Calculated properties

La2WN3 (No. 12) by r²SCAN → energy of formation -1.30 eV/atom
(023) Fe3Al2Si4 surface (No. 63), spin-restricted by r²SCAN → work function 4.48 eV
Sr2V5O9 (No. 123) by r²SCAN → computed band gap 0.00 eV
(211) Ti4Cd2N surface (No. 227) by r2SCAN+rVV10 → surface energy 1.51 J/m2
Zr15WO32 (No. 1) by r²SCAN (remark: the magnetic order is undecided) → net moment 0.04 μB/atom
Fe2CoSn3 (No. 65) by r²SCAN → energy of formation 0.09 eV/atom
Sr3Hg2Tl (No. 65) by r²SCAN → net moment 0.00 μB/atom
14H-carborundum, beryllium interstitial by the study of a defect (r2SCAN, against HSE06's band edges) → defect's formation energy in mid-gap, under the growth that favours it 1.82 eV, interstitial's formation energy in mid-gap, from its element 1.69 eV
Ba5Y8Mn4O21 (No. 87) by r2SCAN+U → largest atomic moment 3.97 μB, magnetisation 0.00 T, lead of parallel spins over the best other order -5 meV per magnetic atom
HgCd4Te5 (R3m) by HSE06+D3 → net moment 0.00 μB/atom
TmAgMo2O8 (P2/c) by r²SCAN → energy of formation -2.33 eV/atom
(001) AgAl3As2Te2 surface (No. 115) by HSE06, as a correction to r2SCAN+rVV10 → ionisation energy by HSE06 4.68 eV, electron affinity by HSE06 at the most stable face 3.14 eV
InGeTe3 (No. 162) by r2SCAN+rVV10 → density 5.94 g/cm³, energy above competing phases -25 meV/atom, cohesive energy 3.11 eV/atom
Sc6SiS4 (No. 63) by r2SCAN+rVV10 → volume 18.5 Å³/atom
potassium monouranate (No. 139) by r²SCAN → volume 17.8 Å³/atom; vs experimental value: volume = 17.62 Å³/atom (diffraction)
Mg2SnS4 (No. 62) by r²SCAN → density 3.22 g/cm³, energy above competing phases 10 meV/atom, cohesive energy 3.78 eV/atom; vs experimental value: density = 3.237 g/cm³ (orthorhombic, single crystal, calculated from X-ray cell)
cadmium pyrotantalate (No. 227), zinc interstitial by a hydrogen-like model (on r2SCAN's band mass) (remark: a hydrogen-like estimate) → defect's donor level, below the conduction-band bottom 0.00 eV, defect's deepest level, from the nearer band edge 0.00 eV
HgCd2Te3 (No. 9) by r2SCAN+rVV10 → computed least direct gap 0.61 eV
Ti2Ge3Si (No. 51), isolated As impurity by r²SCAN → heat of solution of As 0.04 eV, heat of solution of As at saturation 0.84 eV, change of volume by one atom of As 4.5 Å³
IrGe (No. 62), chlorine interstitial by r²SCAN (remark: in a cell of 16 atoms) → binding energy of one added Cl atom -2.63 eV, volume that one added Cl atom takes up 37.5 Å³
AsTe5 (Cmmm) by r2SCAN+rVV10 → energy of formation 0.08 eV/atom
Rb2MnF6 (P63mc) by r2SCAN+U → volume 16.1 Å³/atom; vs experimental value: volume = 15.67 Å³/atom (diffraction)
PbCu2SiS4 (No. 154) by r²SCAN → bulk modulus 60 GPa
RhZn (No. 221) by r²SCAN → shear modulus 84 GPa, Young's modulus 220 GPa
TaVI6 (R3) by r²SCAN → energy of formation -0.64 eV/atom
(10-10) Hf3OsCu2 surface (No. 164) by r²SCAN → surface energy 1.97 J/m2
Pd3Al2 (No. 62), hydrogen interstitial by r²SCAN → binding energy of one added H atom -0.74 eV, volume that one added H atom takes up 3.7 Å³, change of the cell's net moment with one H atom added 0.00 μB
MnSeO3 (Pnma) by r2SCAN+rVV10 → largest atomic moment 4.19 μB, magnetisation 0.00 T, lead of parallel spins over the best other order -29 meV per magnetic atom; vs experimental value: ordered moment = 4.64 μB (for Mn, 2.6 K, neutron powder diffraction)
SrZr2O5 (No. 62) by HSE06 → complexity factor of the electrons in HSE06 0.9, electron mass in HSE06, in the lightest direction 0.77 mₑ, electron mass in HSE06, in the heaviest direction 1.37 mₑ, least vertical distance from the electrons' band to the next, near its edge, in HSE06 0.00 eV, assured complexity factor of the electrons in HSE06 0.9, assured density-of-states mass of the electrons in HSE06 0.91 mₑ
Li4BaMg2 (No. 65) by r2SCAN+rVV10 → bulk modulus 16 GPa
MgHfN2 (I41/amd) by HSE06 → complexity factor of the holes in HSE06 1.5, hole mass in HSE06, in the lightest direction 0.55 mₑ, hole mass in HSE06, in the heaviest direction 0.64 mₑ, least vertical distance from the holes' band to the next, near its edge, in HSE06 0.01 eV, assured complexity factor of the holes in HSE06 1.5, assured density-of-states mass of the holes in HSE06 0.76 mₑ
CaCd15O16 (No. 229) by HSE06 → net moment 0.00 μB/atom